Calculated properties

LaYZnAl [F-43m] was studied in SG4, where its density of states within about 0.4 eV of the Fermi level equals 0.773 states/eV per atom. Within PBEsol, intermetallic V2Pd9Bi [P4/mmm, tetragonal] is found to have a density of states within about 0.4 eV of the Fermi level of 0.910 states/eV per atom, a spin polarisation near the Fermi level of 53.90 % and a largest spin moment on one atom of 1.231 μB. When MnCoGe (hexagonal Ni2In-type, P63/mmc) is measured, the ordered moment is 2.4 μB (for Mn, NMR). Within N12, MnCoGe (manganese cobalt germanide) [Cmcm, orthorhombic] is found to have a density of states within about 0.4 eV of the Fermi level of 0.904 states/eV per atom, a spin polarisation near the Fermi level of -19.19 % and a largest spin moment on one atom of 2.774 μB. Within HSE06, SnGe2 (tin germanide) [I-4m2, tetragonal] is found to have a density of states within about 0.4 eV of the Fermi level of 0.028 states/eV per atom.